orthorhombic CrNiPr2Sr2O8 [Amm2]; r2SCAN+rVV10; volume per atom: 12.9 Å^3/atom
Ca2AuZn [Amm2]; r²SCAN; volume per atom: 25.6 Å^3/atom
trigonal NiGeTeO6 [P-31c]; r2SCAN+U+rVV10; volume per atom: 10.5 Å^3/atom
monoclinic ZrAgKS3 [P2_1/m]; r2SCAN+rVV10; volume per atom: 23.1 Å^3/atom
monoclinic InMg2AgS4 [Cm]; r2SCAN+rVV10; volume per atom: 23.3 Å^3/atom
trigonal SnCo3Ti2 [P-3m1]; r²SCAN; volume per atom: 13.7 Å^3/atom
orthorhombic AuPtBa2 [Amm2]; r²SCAN; volume per atom: 31.5 Å^3/atom
monoclinic VSi2O6 [C2/c]; HSE; volume per atom: 11.3 Å^3/atom
monoclinic Pt4Ac4La [C2/m]; r²SCAN; volume per atom: 32.6 Å^3/atom
tetragonal TaTiN [P4/nmm]; r2SCAN+rVV10; volume per atom: 12.6 Å^3/atom
tetragonal BeCdSe2 [I-42d]; r2SCAN+rVV10; volume per atom: 21.9 Å^3/atom
triclinic Ti2Fe4O9 [P-1]; r2SCAN+U; volume per atom: 10.5 Å^3/atom
trigonal Al15WC8 [P3m1]; r²SCAN; volume per atom: 13.1 Å^3/atom
GaTe [I4/mcm]; r2SCAN+rVV10; volume per atom: 27.7 Å^3/atom [experiment: GaTe (C2/m): volume = 29.94 Å³/atom (diffraction)]
Al2SeS2 [Cc]; r²SCAN; volume per atom: 22.9 Å^3/atom
tetragonal MgKP [P4/nmm]; HSE06+D3; volume per atom: 23.2 Å^3/atom